Simulation summary

Within r2SCAN+U, orthorhombic Cr$_{3}$F$_{7}$ [#63] is found to have a maximum local moment m$_{max}$ of 2.95 μ_B, a net magnetization of 0.00 T and an energy advantage of parallel spin alignment over the best alternative arrangement of -42 meV per magnetic atom.
FePd2Se2 [Ibam] was studied in DFT-r2SCAN, where its maximum local moment m$_{max}$ equals 2.75 μ_B, its net magnetization equals 0.00 T, its absolute DOS spin polarization at E$_{F}$ equals 0.0 % and its energy advantage of parallel spin alignment over the best alternative arrangement equals -85 meV per magnetic atom.
trigonal NaMnFeF$_{6}$ [#150] was studied in r2SCAN+U, where its maximum local moment m$_{max}$ equals 4.22 μ_B, its net magnetization equals 0.00 T and its energy advantage of parallel spin alignment over the best alternative arrangement equals -38 meV per magnetic atom. In the lab, NaMnFeF6 (P321) shows an ordered moment of 4.7 μB (for Mn, 2 K, neutron powder diffraction).
Within r2SCAN+U, tetragonal Mg$_{4}$Co$_{2}$PtO$_{8}$ [#139] is found to have a maximum local moment m$_{max}$ of 2.58 μ_B, a net magnetization of 0.00 T and an energy advantage of parallel spin alignment over the best alternative arrangement of -82.1 meV per magnetic atom.
Within r2SCAN+rVV10, hexagonal CuHfTa$_{2}$S$_{6}$ [#193] is found to have a maximum local moment m$_{max}$ of 0.17 μ_B, a net magnetization of 0.07 T, an absolute DOS spin polarization at E$_{F}$ of 20 % and an energy advantage of parallel spin alignment over the best alternative arrangement of 2 meV per magnetic atom.
Within r2SCANh, tetragonal CoCrN$_{2}$ [#122] is found to have a maximum local moment m$_{max}$ of 2.31 μ_B and a net magnetization of 0.27 T.
Within DFT-r2SCAN, hexagonal Co$_{2}$IrPd$_{2}$ [#194] (remark: the magnetic order is undecided) is found to have a maximum local moment m$_{max}$ of 2.18 μ_B, a net magnetization of 0.95 T, an absolute DOS spin polarization at E$_{F}$ of 61 % and an energy advantage of parallel spin alignment over the best alternative arrangement of 1 meV per magnetic atom.
Within r2SCAN+U+rVV10, tetragonal Cs$_{3}$FeCl$_{2}$F$_{4}$ [#123] is found to have a maximum local moment m$_{max}$ of 4.01 μ_B, a net magnetization of 0.00 T and an energy advantage of parallel spin alignment over the best alternative arrangement of -102 meV per magnetic atom.
BaSrNbMoO6 [I-4] was studied in r2SCAN+rVV10, where its maximum local moment m$_{max}$ equals 1.33 μ_B, its net magnetization equals 0.00 T, its absolute DOS spin polarization at E$_{F}$ equals 0.0 % and its energy advantage of parallel spin alignment over the best alternative arrangement equals -193.2 meV per magnetic atom.
BaRu2O6 [F222] was studied in r2SCAN+rVV10, where its maximum local moment m$_{max}$ equals 0.85 μ_B, its net magnetization equals 0.00 T and its energy advantage of parallel spin alignment over the best alternative arrangement equals -221 meV per magnetic atom.
Within r2SCAN+U, orthorhombic Cs$_{2}$CoO$_{3}$ [#63] is found to have a maximum local moment m$_{max}$ of 2.84 μ_B, a net magnetization of 0.00 T and an energy advantage of parallel spin alignment over the best alternative arrangement of -296 meV per magnetic atom.
Within DFT-r2SCAN, monoclinic LiBi$_{2}$FeS$_{5}$ [#10] is found to have a maximum local moment m$_{max}$ of 3.40 μ_B, a net magnetization of 0.00 T and an energy advantage of parallel spin alignment over the best alternative arrangement of -499 meV per magnetic atom.
tetragonal CaCo$_{2}$Zn$_{2}$ [#139] was studied in DFT-r2SCAN, where its maximum local moment m$_{max}$ equals 1.59 μ_B, its net magnetization equals 0.00 T, its absolute DOS spin polarization at E$_{F}$ equals 0.0 % and its energy advantage of parallel spin alignment over the best alternative arrangement equals -10.6 meV per magnetic atom.
Within r2SCAN+U, rhombohedral K$_{3}$Mn$_{2}$F$_{9}$ [#160] is found to have a maximum local moment m$_{max}$ of 3.98 μ_B, a net magnetization of 0.43 T and an energy advantage of parallel spin alignment over the best alternative arrangement of 0.0 meV per magnetic atom.
Within r2SCAN+U, orthorhombic VP$_{2}$O$_{7}$ [#24] is found to have a maximum local moment m$_{max}$ of 0.72 μ_B, a net magnetization of 0.00 T and an energy advantage of parallel spin alignment over the best alternative arrangement of -1 meV per magnetic atom.
Within DFT-r2SCAN, tetragonal CsRbFe$_{2}$O$_{4}$ [#82] is found to have a maximum local moment m$_{max}$ of 3.49 μ_B, a net magnetization of 0.00 T and an energy advantage of parallel spin alignment over the best alternative arrangement of -478 meV per magnetic atom.
cubic CaMn$_{4}$Pd$_{3}$O$_{12}$ [#204] was studied in DFT-PBE, where its maximum local moment m$_{max}$ equals 2.33 μ_B, its net magnetization equals 0.00 T and its energy advantage of parallel spin alignment over the best alternative arrangement equals -67.9 meV per magnetic atom.
Within DFT-r2SCAN, rhombohedral LiGdO$_{2}$ [#166] is found to have a maximum local moment m$_{max}$ of 6.85 μ_B, a net magnetization of 0.00 T and an energy advantage of parallel spin alignment over the best alternative arrangement of -5 meV per magnetic atom.
Within r2SCAN+rVV10, triclinic Nb$_{2}$V$_{2}$O$_{7}$F$_{5}$ [#1] is found to have a maximum local moment m$_{max}$ of 0.65 μ_B, a net magnetization of 0.00 T and an energy advantage of parallel spin alignment over the best alternative arrangement of -4 meV per magnetic atom.
hexagonal NiNbS$_{2}$ [#186] was studied in DFT-r2SCAN (remark: the magnetic order is undecided), where its maximum local moment m$_{max}$ equals 0.29 μ_B, its net magnetization equals 0.07 T, its absolute DOS spin polarization at E$_{F}$ equals 35 % and its energy advantage of parallel spin alignment over the best alternative arrangement equals 1 meV per magnetic atom.
Within DFT-r2SCAN, Zr3Pt2Ga [Fd-3m] (remark: the magnetic order is undecided) is found to have a maximum local moment m$_{max}$ of 0.23 μ_B, a net magnetization of 0.14 T and an absolute DOS spin polarization at E$_{F}$ of 32 %.
Within r2SCAN+U, tetragonal SrFeO$_{4}$ [#141] is found to have a maximum local moment m$_{max}$ of 1.38 μ_B, a net magnetization of 0.00 T and an energy advantage of parallel spin alignment over the best alternative arrangement of -12 meV per magnetic atom.
Within r2SCAN+rVV10, hexagonal Eu$_{2}$Sn [#194] (remark: the magnetic order is undecided) is found to have a maximum local moment m$_{max}$ of 7.03 μ_B, a net magnetization of 1.74 T, an absolute DOS spin polarization at E$_{F}$ of 86 % and an energy advantage of parallel spin alignment over the best alternative arrangement of 4 meV per magnetic atom.
Within DFT-PBE, PuPt3 [Pm-3m] is found to have a maximum local moment m$_{max}$ of 4.42 μ_B, a net magnetization of 0.71 T, an absolute DOS spin polarization at E$_{F}$ of 92 % and an energy advantage of parallel spin alignment over the best alternative arrangement of 5 meV per magnetic atom.
tetragonal YZrBi [#139] was studied in DFT-r2SCAN, where its maximum local moment m$_{max}$ equals 0.13 μ_B, its net magnetization equals 0.07 T, its absolute DOS spin polarization at E$_{F}$ equals 29 % and its energy advantage of parallel spin alignment over the best alternative arrangement equals 2.2 meV per magnetic atom.
Within DFT-r2SCAN, Mn4FeCo2 [R-3m] is found to have a maximum local moment m$_{max}$ of 3.47 μ_B, a net magnetization of 0.91 T, an absolute DOS spin polarization at E$_{F}$ of 11 % and an energy advantage of parallel spin alignment over the best alternative arrangement of -93 meV per magnetic atom.
Within r2SCAN+U, orthorhombic Li$_{4}$Fe$_{2}$Zr$_{2}$O$_{9}$ [#65] is found to have a maximum local moment m$_{max}$ of 3.94 μ_B, a net magnetization of 0.00 T and an energy advantage of parallel spin alignment over the best alternative arrangement of -185 meV per magnetic atom.
Within DFT-r2SCAN, cubic RbMoO$_{3}$ [#221] is found to have a maximum local moment m$_{max}$ of 0.07 μ_B, a net magnetization of 0.02 T and an absolute DOS spin polarization at E$_{F}$ of 4 %.
Within DFT-r2SCAN, cubic LaRhBi [#216] is found to have a maximum local moment m$_{max}$ of 0.15 μ_B, a net magnetization of 0.05 T, an absolute DOS spin polarization at E$_{F}$ of 25 % and an energy advantage of parallel spin alignment over the best alternative arrangement of 1 meV per magnetic atom.
monoclinic K$_{3}$Sr$_{2}$IrO$_{6}$ [#12] was studied in DFT-r2SCAN, where its maximum local moment m$_{max}$ equals 0.87 μ_B and its net magnetization equals 0.00 T.
Within DFT-r2SCAN, tetragonal Fe$_{2}$ThPaN$_{4}$ [#123] is found to have a maximum local moment m$_{max}$ of 2.28 μ_B, a net magnetization of 0.00 T, an absolute DOS spin polarization at E$_{F}$ of 0.0 % and an energy advantage of parallel spin alignment over the best alternative arrangement of -7 meV per magnetic atom.
Within r2SCAN+rVV10, MnFePt2 [I4/mmm] is found to have a maximum local moment m$_{max}$ of 3.94 μ_B, a net magnetization of 0.11 T, an absolute DOS spin polarization at E$_{F}$ of 27 % and an energy advantage of parallel spin alignment over the best alternative arrangement of -147 meV per magnetic atom.